When HfCdO3 (No. 63) is calculated with DFT-HSE06, the volume is 12.3 Å³/atom.

When CaB2SiS6 (No. 1) is calculated with MACE-MPA-0 (machine-learned potential), the volume is 18.6 Å³/atom.

We ran DFT-r2SCAN on ZrCu2Ni2Ga (Imm2) (+0.5% biaxial strain in the (001) plane) and found that its volume is 13.2 Å³/atom.

When SnAlCaH (No. 156) is calculated with DFT-PBEsol, the volume is 19.8 Å³/atom.

We ran DFT (LDA) on GaRbGeBrCl5 (No. 1) and found that its volume is 27.5 Å³/atom.

We ran TM on RbIF6 (R-3m) and found that its volume is 16.7 Å³/atom.

We ran DFT (LDA) on ZnTe (P63mc) (at 4 GPa) and found that its volume is 25.1 Å³/atom. Experimentally, ZnTe (F-43m) at ambient pressure has a volume of 28.22 Å³/atom (diffraction).

When AgZr3 (No. 223) is calculated with PET-OMAD-S (machine-learned potential), the volume is 20.5 Å³/atom. When AgZr3 (P4/mmm) is measured, the volume is 20.78 Å³/atom (diffraction).